Calculated properties

Within GW (G0W0@r2SCAN), ordered GaTe0.5Se0.5 in P-6m2, #187 (+2.4% strain along [11-20], no Poisson relaxation) is found to have a calculated band gap of 1.07 eV. Measurements on GaTe0.5Se0.5 (alloy, monoclinic, C2/m) find a band gap of 1.8 eV (nanostructure, photoluminescence). diamond-cubic Ge in Fd-3m (at 2 GPa) was studied in HSE06 hybrid DFT, where its calculated band gap equals 0.87 eV. Within HSEsol, Heusler HfNi2Ga (using the TiNi2Ga cell parameters) is found to have a calculated band gap of 0.00 eV. CsK2Au3Bi2 in R-3m, #166 (using the CsRb2Au3Bi2 cell parameters) was studied in HISS+SOC, where its calculated band gap equals 1.38 eV. Within HSE06 hybrid DFT, Ca3Sc4O9 in R-3 is found to have a calculated band gap of 5.32 eV. LaAg in Cmcm was studied in HSE06 hybrid DFT, where its calculated band gap equals 0.00 eV. Experiment gives LaAg (Pm-3m) a band gap of 0 eV (a metal, no gap). Within HSE06 hybrid DFT, h-BN in P63/mmc (at 4 GPa) (remark: doubtful: the step to a band edge, which was taken from another method's bands, may not hold here) is found to have a calculated band gap of 5.44 eV. Measurements on BN (hexagonal (h-BN), P63/mmc) at ambient pressure find a band gap of 5.8 eV (reflection). NaBO2 (sodium metaborate) in C2/c, #15 (using the AgBO2 cell parameters) was studied in PBEsol0, where its calculated band gap equals 6.28 eV. Within GGA-PBEsol, MgHf2 in C2/m, #12 is found to have a calculated band gap of 0.00 eV. KLuSe2 in P-3m1 was studied in HSE06 hybrid DFT, where its calculated band gap equals 2.95 eV. Within HSE06 hybrid DFT, LiIrSe2 in R-3m, #166 is found to have a calculated band gap of 1.74 eV. Within HSE06 hybrid DFT, BeCd2O3 in Imm2, #44 is found to have a calculated band gap of 1.91 eV. Within TASK, MgZn5O6 in P3m1 is found to have a calculated band gap of 2.42 eV. Within GGA-PBEsol, Ta2TiSi2C5 in P3m1 (-1.5% biaxial strain in the (11-20) plane) is found to have a calculated band gap of 0.00 eV. Within mBJ, cubic antiperovskite Ca3GeO is found to have a calculated band gap of 0.34 eV. Experimentally, Ca3GeO (Imma) has an optical gap of 0.8 eV (from a Tauc plot for a direct gap, at room temperature, by diffuse reflectance, on a pressed powder). Hf2ZnN in P63/mmc, #194 (external pressure of 1.5 GPa) was studied in DFT-LDA, where its calculated band gap equals 0.00 eV. Within HSE06 hybrid DFT, Ta2Nb7 in C2/m, #12 (+2% (100) biaxial strain, out-of-plane dimension fixed) is found to have a calculated band gap of 0.00 eV. Within HSE06 hybrid DFT, TaMoAu2 in Cmmm, #65 (using the TaMoIr2 cell parameters) is found to have a calculated band gap of 0.00 eV. Within r2SCAN meta-GGA, alpha-calcium fluoride is found to have a calculated band gap of 8.03 eV. Experiment gives it an optical gap of 11.11 eV (single crystal, synchrotron normal-incidence reflectance). Within LAK, Nb2MoRu in P4/mmm, #123 is found to have a calculated band gap of 0.00 eV. Within DFT-LDA, CuCN2 (copper(II) carbodiimide) in Cmcm, #63 is found to have a calculated band gap of 0.00 eV. Within HISS+SOC, ordered In0.5Ga0.5P0.75As0.25 in Cmm2, #35 (using the In2Ga2P3Sb cell parameters) is found to have a calculated band gap of 1.36 eV. Within HSE06 hybrid DFT, GaBP2 in P-4m2, #115 is found to have a calculated band gap of 1.21 eV. Ta2MoO8 in Cmm2, #35 (using the V2MoO8 cell parameters) was studied in r2SCAN meta-GGA, where its calculated band gap equals 1.99 eV.